DFT results

Task: estimate the DFT (PBEsol) result for Nb3Mo3Al2 in R32 (+2% biaxial strain in the (0001) plane, other dimensions held).
Answer: nearest-neighbor distance averaged over all atoms 2.616 angstrom, minimum first-shell distance around Mo 2.549 angstrom and d_max from Mo to its first coordination shell 3.172 angstrom

Task: estimate the PET-MAD-S 1.6+D3(BJ) (machine-learned potential) result for ordered RuGe₀.₂₅Si₀.₇₅ in R3.
Answer: Hill shear modulus 73.50 GPa, Young's modulus E in the Hill approximation 192.2 GPa, stiffness matrix element C11 276.8 GPa, stiffness matrix element C12 116.5 GPa, stiffness matrix element C13 105.1 GPa and stiffness matrix element C33 289.8 GPa

Q: What does DFT (PBE) give for rock-salt LaP?
A: The mass density is 5.100 g/cc, the nearest-neighbor distance averaged over all atoms is 3.024 angstrom, the lattice constant a is 6.048 angstrom and the average distance from the P site to its 6 nearest neighbors is 3.024 angstrom.
In experiments on it, the density is 5.22 g/cm³ and a = 6.02 Å (cubic).

Task: estimate the PBE+D3(BJ)-ATM result for NbCu₃Se₃S in R3m (+2% biaxial strain in the (11-20) plane).
Answer: calculated direct band gap 1.797 eV

Q: What does HSE06 hybrid DFT give for Al₂YbLaO₆ in P-3m1 (at 10 GPa) (remark: 4f levels left out)?
A: The calculated bandgap is 5.47 eV.

Q: What does DFT (PBE) give for Al₉ZnMnTa in P-6m2?
A: The total magnetic moment per atom is 0.15 μB per atom.

Task: estimate the DFT (PBEsol) result for GaCr₄SiC₂ in P-6m2.
Answer: V/N 10.5 A^3/atom

Task: estimate the PET-MAD-S 1.6 (machine-learned potential) result for TaSbO₅ in I4mm (at 10 GPa).
Answer: V/N 16.9 A^3/atom

Task: estimate the SevenNet-0+D3(BJ) (machine-learned potential) result for alpha-Si₃N₄ in P31c (-1.2% biaxial strain in the (0001) plane).
Answer: E(ε) − E(0) 4.309 meV/atom and average in-plane stress (tensile positive) -5.568 GPa

Q: What does DFT (PBEsol) give for In2GaAlN4 in Cm?
A: The minimum first-shell distance around N is 1.872 angstrom and the d_max from N to its first coordination shell is 2.178 angstrom.

Q: What does r2SCAN meta-GGA give for WNb₃O₈ in Cmmm (-0.75% biaxial strain in the (100) plane)?
A: The calculated bandgap is 0.00 eV.

Task: estimate the DFT (PBE) result for RuTiSr₂O₆ in P4/mmm.
Answer: mass density 5.693 g/cc, nearest-neighbor distance averaged over all atoms 2.120 angstrom, lattice constant a 5.614 angstrom, c-axis lattice parameter 3.889 angstrom and average distance from the Ti site to its 6 nearest neighbors 1.959 angstrom

Q: What does PET-OMat-S (machine-learned potential) give for ordered CdS₀.₂Te₀.₈ in R3m?
A: The V/N is 34.2 A^3/atom.

Task: estimate the r2SCAN meta-GGA result for cubic ZrBaO₃ in Pm-3m.
Answer: Hill shear modulus 100.8 GPa, Young's modulus E in the Hill approximation 250.8 GPa, stiffness matrix element C11 321.1 GPa, stiffness matrix element C12 84.33 GPa and stiffness matrix element C44 90.48 GPa
Experimentally, it has a shear modulus of 103 GPa and a Young's modulus of 243 GPa.

Q: What does DFT (PBE) give for ordered Ta₀.₅Nb₀.₅N in P-6m2 (+3.6% uniaxial strain along [1-100], other dimensions held)?
A: The E(ε) − E(0) is 24.77 meV/atom and the uniaxial stress (tension positive) is 19.64 GPa.

Task: estimate the LAK result for a sheet of SnZnSSe (remark: doubtful).
Answer: ionisation energy 4.89 eV